- Bi₂CaS₄ in Pnma: hybrid DFT (HSE06) computed VBM–CBM gap 2.11 eV
- ScGdBa₃S₆ in R3̄c: r2SCAN+rVV10 size of the Gd NMR quadrupolar coupling CQ 587 MHz, position of the highest-frequency peak in the gadolinium NQR spectrum 294 MHz, principal EFG component Vzz at the Sc site -0.93 ×10²¹ V/m², EFG asymmetry (Sc) 0.00, size of the Sc NMR quadrupolar coupling CQ 4.94 MHz, position of the highest-frequency peak in the scandium NQR spectrum 1.06 MHz
- C26H34N4 in P-1: r2SCAN+rVV10 C 2p orbital occupancy per atom 2.8, centre of gravity of the occupied C 2p states with respect to the top of the valence band -5.58 eV, H 1s orbital occupancy per atom 0.7, centre of gravity of the occupied H 1s states with respect to the top of the valence band -5.91 eV, N 2p orbital occupancy per atom 3.4, centre of gravity of the occupied N 2p states with respect to the top of the valence band -4.11 eV
- Zn₇AuPt₂ in P3m1: DFT (r2SCAN) dNN(Pt–Zn) 2.48 angstrom, dNN(Au–Zn) 2.57 angstrom, shortest Zn–Zn distance 2.58 angstrom
- ULaKS₄ in Imma: r2SCAN+rVV10 separation of the two highest valence bands in the VBM spin channel 0.10 eV
- C10H8F6N8O in Cc: r2SCAN+rVV10 E(VB) − E(VB−1) 0.00 eV
- Ce2TaS6 in P21/c: DFT (r2SCAN) principal EFG component Vzz at the Ta site 9.88 ×10²¹ V/m², EFG asymmetry (Ta) 0.41, size of the Ta NMR quadrupolar coupling CQ 757 MHz, position of the highest-frequency peak in the tantalum NQR spectrum 160 MHz
- Ga₄Mg₈Sr in I4/mmm: DFT (r2SCAN) bare Drude plasma energy 5.62 eV, minimum Drude plasma frequency over polarization directions 4.49 eV, lowest plasmon energy 11.95 eV, LSPR quality factor −ε′/ε″ (λ = 633 nm) 0.91, fraction of incident sunlight absorbed by an opaque specimen 23 %, visible transmittance T_vis at a film thickness of 10 nm 18 %
- Ca6Zn16N in Im-3m: DFT (r2SCAN) K0 65 GPa
- C₈H₇Co₂O₆P in Cc: r2SCAN+rVV10 B/G ratio 1.97, vl 4.35 km/s, transverse acoustic velocity 2.39 km/s, average sound velocity 2.67 km/s, Debye temperature 374 K, glass limit of κ_lat 1.1 W/m·K
- Zr4Al in I4/m: DFT (r2SCAN) imaginary dielectric function ε2 (interband only) at 0.5 eV 77, imaginary dielectric function ε2 (interband only) at 0.75 eV 58, imaginary dielectric function ε2 (interband only) at 1 eV 48, imaginary dielectric function ε2 (interband only) at 1.25 eV 41, imaginary dielectric function ε2 (interband only) at 1.5 eV 30, imaginary dielectric function ε2 (interband only) at 2 eV 25
- C₇H₃ClN₄ in P2₁/c: DFT (r2SCAN) r2SCAN-calculated gap in the absence of spin-orbit effects 2.06 eV
- CuNaRbBr₄ in P1̄: r2SCAN+rVV10 electron band mass 2.30 m₀
- K2CeBiS4 in P2/m: r2SCAN+rVV10 electron band mass 0.51 m₀
- SnNi₆Sb in Pmm2: DFT (r2SCAN) plasma energy 4.65 eV, rms band velocity at the Fermi level 4.07 ×10⁵ m/s, resistivity–mean free path product (ρλ) 9.66 ×10⁻¹⁶ Ω m², min. plasma freq. 3.79 eV, max. plasma freq. 5.29 eV, figure of merit ρλ along the optimal transport axis 7.44 ×10⁻¹⁶ Ω m²
- PtIr₂Rh₆ in C2/m: DFT (r2SCAN) DOS at the Fermi level 1.19 per eV per atom
- Y3Sc in P-6m2: DFT (r2SCAN) L* 79, CIELAB red-green coordinate a* 0.00, CIELAB yellow-blue coordinate b* 0.00, colour coordinate C* (CIELAB) 0.00
- W₂BiNaO₈ in I4̄: DFT (r2SCAN) electron band mass 1.20 m₀
- Y₂Ca₃Si₃O₁₂ in Ia3̄d: DFT (r2SCAN) mean atomic volume 12.3 Å^3/atom
- HfCu₂Se₃ in P2₁/m: r2SCAN+rVV10 dNN(Cu–Se) 2.45 angstrom, dNN(Hf–Se) 2.50 angstrom
- NbTiCa₂O₆ in P2₁/m: hybrid DFT (HSE06) computed VBM–CBM gap 1.13 eV
- Sc4PdAg2Ga in R-3m: DFT (r2SCAN) L* 70, CIELAB red-green coordinate a* 2, CIELAB yellow-blue coordinate b* 2, colour coordinate C* (CIELAB) 3
- Zr₂S₃ in P2₁/m: DFT (r2SCAN) ΔEf -1.81 eV per atom
- C₇H₅N₅O₃ in Pnma: r2SCAN+rVV10 E(VB) − E(VB−1) 0.00 eV
- EuAgK₂Cl₆ in R3̄m, 151Eu Mössbauer parameters: r2SCAN+rVV10 isomer shift at Eu nuclei (EuF₃ standard) -2.1 mm/s
- TmLaNa₂Te₄ in P2/m: r2SCAN+rVV10 shifted to the HSE06 gap refractive index along c* at a wavelength of 589 nm 2.75, n (E ∥ b, λ = 589 nm) 3.02, index of refraction along a at a wavelength of 589 nm 3.05
- Sn₄Pd₃Ir in Pm: DFT (r2SCAN) elastic constant C11 171 GPa, elastic constant C12 127 GPa, elastic constant C13 98.8 GPa, elastic constant C22 153 GPa, elastic constant C23 95.5 GPa, elastic constant C33 138 GPa
- Zn₃PtIr₂La₃ in P6̄2m: DFT (r2SCAN) computed band gap including spin-orbit coupling 0.00 eV
- In₂CdBr₄ in Pbam: r2SCAN+rVV10 shifted to the HSE06 gap n(0) 2.24, high-frequency relative permittivity 5.03, refractive index at 589 nm 2.41, static electronic birefringence 0.071, optical anisotropy Δn (589 nm) 0.103, photon energy hν at the 1 per micron onset of direct absorption 2.65 eV
- Nb₄C₂SbAs in P6̄m2: DFT (r2SCAN) Nb 4d orbital occupancy per atom 4.1, band center ε_4d − EF of occupied Nb states -3.58 eV, C 2p orbital occupancy per atom 3.2, band center ε_2p − EF of occupied C states -4.66 eV, Sb 5s orbital occupancy per atom 1.5, band center ε_5s − EF of occupied Sb states -10.30 eV
- SmCsGeSe₄ in P2₁2₁2₁: hybrid DFT (HSE06) (remark: 4f levels left out) computed minimum direct band gap 2.63 eV [expt.: band gap = 2.2 eV]
- CdAg₃Cl₈ in C2/m: r2SCAN+rVV10 average QTAIM charge of Ag 0.84 e, average QTAIM charge of Cd 1.21 e, average QTAIM charge of Cl -0.46 e